- KAlTe2 (potassium aluminum telluride) (I4/mcm), -2% isotropic strain within the (001) plane: DFT (PBEsol) (remark: without LO-TO splitting) ω_max(Γ) 336 1/cm
- ordered Sn0.5Ge0.5O2 (Cmmm), +1% isotropic strain within the (001) plane: rigid-ion Morse (force field) (remark: without LO-TO splitting) ω_max(Γ) 894 1/cm
- YScAl2O6 (P-3m1), on the lattice of YLuAl2O6: DFT (PBEsol) (remark: without LO-TO splitting) ω_max(Γ) 792 1/cm
- ScAlN2 (P4/mmm): DFT (LDA) (remark: without LO-TO splitting) ω_max(Γ) 647 1/cm
- GaAlSe3 (gallium aluminum selenide) (Cm): MACE-MPA-0 (machine-learned potential) (remark: without LO-TO splitting) ω_max(Γ) 364 1/cm
- ZrSSe, sheet, +1% biaxial strain in its plane: SevenNet-0 (machine-learned potential) (remark: without LO-TO splitting) ω_max(Γ) 304 1/cm
- Ba2SrTi3O9 (Pmm2), +2% uniaxial strain along [010]: DFT (PBE) (remark: without LO-TO splitting) ω_max(Γ) 669 1/cm
- InLiO (P4/mmm): SevenNet-l3i5 (machine-learned potential) (remark: without LO-TO splitting) ω_max(Γ) 395 1/cm
- InAlO3 (indium aluminum oxide) (P6_3/mmc), in the unit cell of InGaO3: PW91 (remark: without LO-TO splitting) ω_max(Γ) 689 1/cm
- hafnium(IV) silicate (I-4m2), +1.5% biaxial (001) strain at constant perpendicular cell length: DFT (LDA) (remark: without LO-TO splitting) ω_max(Γ) 781 1/cm [measured: unstrained HfSiO4 (I41/amd): highest zone-centre phonon 1022 cm⁻¹ (powder, Raman spectroscopy)]
- tungsten(IV) telluride, sheet, under an in-plane biaxial strain of +2%: PET-OMAD-S (machine-learned potential) (remark: without LO-TO splitting) ω_max(Γ) 238 1/cm
- HfZrNiP (hafnium zirconium nickel phosphide) (Pm): MACE-MPA-0 (machine-learned potential) (remark: without LO-TO splitting) ω_max(Γ) 321 1/cm
- Cu2InScO4 (copper indium scandium oxide) (P-3m1): MACE-MPA-0 (machine-learned potential) (remark: without LO-TO splitting) ω_max(Γ) 679 1/cm
- BiGaN2 (R-3m): PET-MAD-S 1.6 (machine-learned potential) (remark: without LO-TO splitting) ω_max(Γ) 535 1/cm
- wolframite-type zinc tungsten oxide, [100] axis strained uniaxially by -1.5%: DFT (PBEsol) (remark: without LO-TO splitting) ω_max(Γ) 884 1/cm [measured: unstrained ZnWO4 (wolframite, P2/c): highest zone-centre phonon 906.9 cm⁻¹ (298 K, highest Raman-active mode, Ag; infrared modes not listed, Raman spectroscopy)]
- SnSi5 (tin silicide) (P3m1), strained +3.6% in shear between [0001] and [11-20]: DFT (r2SCAN) (remark: without LO-TO splitting) ω_max(Γ) 493 1/cm